{"compound": "Hf2ZrTiO8 (hafnium zirconium titanium oxide)", "space_group": "No. 25", "method": "DFT-r2SCAN", "atomic volume [Å³ per atom]": 19.7}
{"compound": "Li7Cu", "space_group": "Fmmm", "system": "on the lattice of Au7Cu", "method": "DFT-r2SCAN", "electronic DOS in a window of about ±0.2 eV centered on the Fermi energy [states/eV per atom]": 0.405}
{"compound": "Co-Cu-Ag compound CoCuAg", "space_group": "No. 107", "system": "pressure: 8 GPa", "method": "r2SCAN+rVV10", "electronic DOS in a window of about ±0.2 eV centered on the Fermi energy [states/eV per atom]": 0.690, "mean Fermi velocity ⟨vF⟩ [10⁵ m/s]": 4.051, "spin polarisation near the Fermi level [%]": -61.28, "maximum local spin moment [μB]": 1.918}
{"compound": "theta-Al2O3", "method": "rigid-ion Morse (force field)", "atomic volume [Å³ per atom]": 8.9, "experiment": "volume = 9.37 Å³/atom (diffraction)"}
{"compound": "P4SeO7", "space_group": "No. 2", "system": "pressure: 8 GPa", "method": "rev-vdW-DF2", "lattice parameter along the a axis [Å]": 6.042, "lattice parameter b [Å]": 6.731, "unit-cell parameter c [Å]": 7.522, "density [g/cc]": 3.557, "average nearest-neighbor distance ⟨dNN⟩ [Å]": 1.618, "minimum first-shell distance around O [Å]": 1.464}
{"compound": "Mn-Co-Ni compound MnCoNi14", "space_group": "No. 38", "system": "uniaxial strain ∥ [010]: -1.2%", "method": "PET-OMat-S (machine-learned potential)", "atomic volume [Å³ per atom]": 10.9}
{"compound": "LaCoGaSi (lanthanum cobalt gallium silicide)", "space_group": "No. 63", "method": "DFT-PBEsol", "frequency of the lowest Γ-point optical mode (negative values denote imaginary frequencies) [1/cm]": 33.89}
{"compound": "Y6MoO12 (yttrium molybdenum oxide)", "space_group": "No. 148", "method": "DFT-r2SCAN", "remark": "doubtful: the result may have an error that comes from the set-up or the analysis", "electron effective mass m* [m₀]": 6.25}